Computed values

Compound & Space group & Case & Functional & Remark & Result & experimental value \\
\hline
CsRbAg$_2$Cd$_2$Se$_4$ & P$\bar{4}$m2, #115 & SL with (m, n) = (1, 1) & HSE06 & - & density ρ 5.583 g/cm3; average nearest-neighbour interatomic distance 2.946 Å; unit-cell parameter a 4.419 Å; cell parameter along the c axis 14.85 Å; avg. distance from Cs to its 8 NNs 3.795 Å; avg. distance from Rb to its 8 NNs 3.717 Å & - \\
K$_2$FeRuO$_6$ & R$\bar{3}$m, #166 & SL with (m, n) = (2, 2) & OFR2 & - & calculated VBM–CBM gap 0.0 eV & - \\
Pd$_2$AuSn & Fm$\bar{3}$m, #225 & - & LDA & - & average DOS within approximately ±0.4 eV of the Fermi level 0.438 states/eV per atom & - \\
RuWO$_4$ & P$\bar{4}$2$_1$m, #113 & SL with (m, n) = (2, 2) & PET-OMat-S (machine-learned potential) & - & arithmetic mean of the Voigt and Reuss shear moduli 101.9 GPa; VRH-averaged elastic modulus E 267.0 GPa; Hill-averaged Poisson ratio 0.310; aggregate compressional wave velocity V$_P$ 6.588 km s⁻¹; polycrystalline transverse sound velocity 3.455 km s⁻¹; Debye temperature from elastic constants 512.5 K & - \\
Ag$_2$SnAsSe$_2$S$_2$ & P1, #1 & SL with (m, n) = (1, 1) & optB88-vdW & - & average DOS within approximately ±0.4 eV of the Fermi level 0.397 states/eV per atom & - \\
K$_2$TaNbO$_6$ & R3m, #160 & SL with (m, n) = (1, 1) & SCAN & - & calculated VBM–CBM gap 2.8 eV & KTa0.5Nb0.5O3 (alloy): band gap = 3.6 eV \\
Ca$_2$CdZnS$_4$ & Pmm2, #25 & - & PET-MAD-S 1.6+D3(BJ) (machine-learned potential) & - & formation energy from the elements -1.5 eV atom⁻¹ & - \\
Al2AsP & P-6m2 & 1 + 1 superlattice & GGA-PBEsol & - & formation energy from the elements -0.3 eV atom⁻¹ & - \\
TiNb$_2$Cd & P4$_2$/mmc, #131 & - & r²SCAN+D3(BJ)-ATM & - & cell volume per atom 18 Å^3/atom & - \\
Mn2FeIr2CoAlGa & P-4m2 & 2 + 2 superlattice & PET-OMat-S (machine-learned potential) & - & arithmetic mean of the Voigt and Reuss shear moduli 85.51 GPa; VRH-averaged elastic modulus E 222.9 GPa; C$_{11}$ 332.8 GPa; C$_{12}$ 75.33 GPa; C$_{13}$ 158.7 GPa; C$_{33}$ 252.2 GPa & - \\
CaMnAsH & P4/nmm & - & PBEsol+DMFT & - & largest screened d-shell local moment in the paramagnetic phase 2.234 μ_B; largest unscreened (instantaneous) d-shell local moment 2.805 μ_B & - \\
Hf$_2$B & R$\bar{3}$m, #166 & - & GGA-PBEsol & - & average DOS within approximately ±0.4 eV of the Fermi level 0.569 states/eV per atom & - \\
HfTiBr$_3$Cl$_3$ & P31m, #157 & SL with (m, n) = (1, 1) & r²SCAN+D3(BJ) & doubtful: the k-mesh, or the interpolation on it, may be too coarse & magnetic moment per atom 0.1 μ_B/atom & - \\
HfBiTe & - & two-dimensional structure & N12-SX & - & average DOS within approximately ±0.2 eV of the Fermi level 0.359 states/eV per atom & - \\
Nb$_2$Fe & I4/mmm, #139 & - & LDA & - & bulk elastic modulus 216 GPa & - \\
SmInSe$_2$ & R$\bar{3}$m, #166 & - & PET-OMat-S (machine-learned potential) & - & C$_{44}$ 22.46 GPa; maximum phonon frequency at Γ (simulation cell) 156.2 cm⁻¹; Hill-averaged Poisson ratio 0.249; aggregate compressional wave velocity V$_P$ 3.313 km s⁻¹; polycrystalline transverse sound velocity 1.917 km s⁻¹; Debye temperature from elastic constants 203.6 K & - \\
Pb$_3$SnS$_2$Te$_2$ & Cm, #8 & - & TM & - & conduction-band effective mass 0.20 mₑ & - \\
CdHgC$_2$N$_4$ & R$\bar{3}$m, #166 & SL with (m, n) = (1, 1) & r²SCAN & - & cell volume per atom 14 Å^3/atom & - \\
LiMgYAg & F-43m & 1 + 1 superlattice & PET-OMAD-S (machine-learned potential) & - & formation energy from the elements -0.1 eV atom⁻¹ & - \\
AlSe & Fm$\bar{3}$m, #225 & - & rSCAN & - & cell volume per atom 20 Å^3/atom & - \\
Sc3BiSeS & Pmmm & 1 + 1 superlattice & GGA-PBEsol & - & cell volume per atom 21 Å^3/atom & - \\
Hf$_4$Os$_2$Al$_3$In$_3$ & P$\bar{3}$m1, #164 & SL with (m, n) = (2, 2) & r²SCAN+SOC & - & average DOS within approximately ±0.4 eV of the Fermi level 0.567 states/eV per atom & - \\
Ba$_2$CrWNi$_2$As$_4$ & C222, #21 & SL with (m, n) = (1, 1) & GGA-PBEsol & - & average DOS within approximately ±0.4 eV of the Fermi level 0.612 states/eV per atom; spin polarisation in the vicinity of the Fermi level 13.03 %; maximum site-projected spin moment 2.699 μ_B & - \\
YGa2 & C2/m & - & GGA-PBEsol & - & formation energy from the elements -0.6 eV atom⁻¹ & YGa2 (P6/mmm): formation enthalpy = -204 kJ/mol (give or take 0.024, by direct synthesis calorimetry) \\